{"compound": "TiSe2", "space_group": "P42/mnm", "method": "AM05", "volume [Å³ per atom]": 22.0, "experiment": "TiSe2 (P-3m1): volume = 21.80 Å³/atom (diffraction)"}